DFT results

At the PBEsol+DMFT level, Ni5SbTe2 [I4/mmm] (2 GPa) shows a max. long-lived d moment (PM state) of 0.087 Bohr magnetons, a max. instantaneous d moment of 0.981 Bohr magnetons and a quasiparticle mass renormalization of 1.364.

According to N12, AsRhF6 [R-3] has a one-third of the trace of the high-frequency dielectric tensor of 4.567 and an orientationally averaged refractive index in the long-wavelength limit of 2.137.

At the WC level, Mg3Zn5Ge4 [P-43m] shows a formation energy per atom of -0.06 eV/atom.

At the PBEsol level, SrCaBr2 [R-3m] shows a V/N of 37.7 Å³/atom.

At the PET-OMAD-S (machine-learned potential) level, GaAl2P2N [Imm2] shows a K0 of 105 GPa.

According to PBEsol, Rb2NaIrO6 [Fm-3m] (remark: without LO-TO splitting) has a highest optical phonon frequency at Γ of 774 1/cm.

At the r²SCAN level, InAlSb2 [R3m] (+1.5% biaxial strain in the (0001) plane, other dimensions held) shows a computed minimum vertical band gap of 0.682 eV.

At the PBEsol level, TaNbPt [Fmmm] shows a V/N of 17.3 Å³/atom.

At the r²SCAN level, Cs2Rb2OAt2 [I4/mmm] shows a V/N of 45.3 Å³/atom.

According to TASK, LiRuF6 [R-3] has a largest local magnetic moment (spin contribution) of 2.269 Bohr magnetons.

According to LDA, ZnCd2C3N6 [C2/m] (biaxially strained by -1% in the (010) plane) has a computed minimum vertical band gap of 2.293 eV.

According to HSE12s+SOC, V3Mo5 [P4/mmm] (4 GPa) (remark: doubtful: the average over energy may be far from the value at the Fermi level itself, and can even change the other way) has a N(E) within ~0.2 eV of EF of 0.469 states/eV per atom.

According to PBEsol, TiFeCoSi [F-43m] (biaxially strained by +0.75% in the (001) plane) has a lowest Γ-point phonon frequency excluding acoustic modes (imaginary reported as negative) of 236.5 1/cm.

At the PBEsol level, SrAlInSnO6 [R3] (+2% (11-20) biaxial strain, out-of-plane dimension fixed) shows a static dielectric constant of 10.4.

According to PBEsol, HfNbZnIn [P4mm] has a C13 of 91.99 GPa, a C33 of 194.5 GPa, a C44 of 93.82 GPa, an isotropic Poisson ratio (VRH) of 0.302, a polycrystalline longitudinal sound velocity of 4.500 km s⁻¹ and a transverse acoustic velocity vT in polycrystalline form of 2.398 km s⁻¹.

At the optB88-vdW level, Cs2SrZn2Se4 [C2/m] shows a formation energy per atom of -1.27 eV/atom.

At the HSE06 level, monoclinic HfO2 (+2% (010) biaxial strain, out-of-plane dimension fixed) shows a computed minimum vertical band gap of 5.763 eV. In the lab, unstrained HfO2 (monoclinic, P21/c) shows a smallest direct gap of 5.61 eV (powder, 300 K, diffuse reflectance).

According to HSE06, TiMo3CN3 [Pm-3m] (remark: without LO-TO splitting) has a highest optical phonon frequency at Γ of 536 1/cm.

At the LDA level, CuAgGeSeTe2 [P21] (remark: doubtful: it includes the strain energy of another functional's geometry) shows a mixing energy relative to Ag2GeSeTe2 and Cu2GeSeTe2 in the Cmc21 structure of -13.83 meV atom⁻¹.

At the MS-B86bl level, C16 RhZr2 shows a N(E) within ~0.2 eV of EF of 1.311 states/eV per atom.

At the TM level, Cu3Ag [I4/mmm] (at the lattice parameters of Cu3In) shows a N(E) within ~0.2 eV of EF of 0.306 states/eV per atom and a mean Fermi velocity ⟨vF⟩ of 10.71 10⁵ m/s.

At the PBEsol level, WNi4 [I4/m] (+2.4% uniaxial strain along [110], other dimensions held) shows a lowest Γ-point phonon frequency excluding acoustic modes (imaginary reported as negative) of 171.8 1/cm.

At the SCAN+rVV10 level, La3Te2S [P-3m1] shows a formation energy per atom of -1.98 eV/atom.

At the HISS level, Al4P2AsSb [Pmm2] shows a polycrystalline longitudinal sound velocity of 6.583 km s⁻¹, a transverse acoustic velocity vT in polycrystalline form of 3.773 km s⁻¹ and a Debye temperature derived from elastic moduli of 439.8 K.

At the optB86b-vdW level, Sr2Ru4Si3Ge [Amm2] (5 GPa) shows a computed E_gap of 0.00 eV.

According to rVV10, HfSnPtSe3S3 [P1] has a CBM effective mass of 0.53 m0.

According to r²SCAN, CuNi3In4 [Im-3m] has a V/N of 15.4 Å³/atom.

According to GFN1-xTB (tight binding), Ga4BP5 [I-4] has a V/N of 20.1 Å³/atom.

At the optB88-vdW level, Mg2CaBN3 [P63/mmc] shows a V/N of 14.7 Å³/atom.

At the r2SCAN+rVV10 level, Ca3SrNb2O9 [P-3m1] shows a formation energy per atom of -3.08 eV/atom.

According to SevenNet-l3i5+D3(BJ) (machine-learned potential), Al5PAsSb3 [Imm2] has a Debye temperature derived from elastic moduli of 281.0 K.

At the HSE06 level, cristobalite-type AlPO4 [I-4] (-3% (001) biaxial strain, out-of-plane dimension fixed) shows a computed E_gap of 7.76 eV. In experiments on unstrained AlPO4 (phase not stated), the optical gap is 8.1 eV.